Benchmark for C7H10O5 (P21)

Volume: calculated: PET-MAD-S 1.6+D3(BJ) (machine-learned potential) 8.816 Å³/atom; r2SCAN+rVV10 7.95 Å³/atom; HSE06+D3(BJ) 9.048 Å³/atom; rVV10 8.66 Å³/atom; PET-OMAD-S+D3(BJ) (machine-learned potential) 8.694 Å³/atom; r2SCAN+D3(BJ) 8.672 Å³/atom | expt.: 9.03 Å³/atom (100 K, diffraction); 8.64 Å³/atom (293 K, diffraction)